Calculated properties

MACE-MPA-0 (machine-learned potential) gives MgHgO2 (R-3m) (external pressure of 16 GPa) a mean atomic volume of 12.1 Å³ per atom.
r²SCAN predicts that Sn3Pb3Si2 (P3m1) (-0.5% biaxial strain in the (0001) plane) has a mean atomic volume of 33.1 Å³ per atom.
vdW-DF2 predicts that Ba2LaTaO6 (C2/m) ((001) in-plane biaxial strain of -3%) has a mean atomic volume of 16.8 Å³ per atom.
WC predicts that YAg2Si2 (I4/mmm) has a mean atomic volume of 18.0 Å³ per atom.
PET-OMat-S (machine-learned potential) predicts that TaVPt6 (Cmmm) (+1.6% biaxial strain in the (001) plane) has a mean atomic volume of 15.8 Å³ per atom.
r²SCAN gives ZrPdCu4 (F-43m) a mean atomic volume of 13.5 Å³ per atom.
DFT-LDA gives LiNO2 (Imm2) a mean atomic volume of 9.3 Å³ per atom.
HSE gives SrAg2Sn3 (P6/mmm) a mean atomic volume of 26.4 Å³ per atom.
r2SCAN+D3(BJ) gives LiBeAs (P4/nmm) ((100) in-plane biaxial strain of -3%) a mean atomic volume of 13.4 Å³ per atom. Experimentally, unstrained LiBeAs (P4/nmm) has a volume of 14.57 Å³/atom (diffraction).
PET-OMAD-S (machine-learned potential) predicts that LiLaSe2 (P-3m1) has a mean atomic volume of 25.5 Å³ per atom.
r²SCAN predicts that Lu2HfZrN2O4 (C2) has a mean atomic volume of 12.9 Å³ per atom.
PET-MAD-S 1.6 (machine-learned potential) gives Ge2TeS2 (Cc) a mean atomic volume of 35.5 Å³ per atom.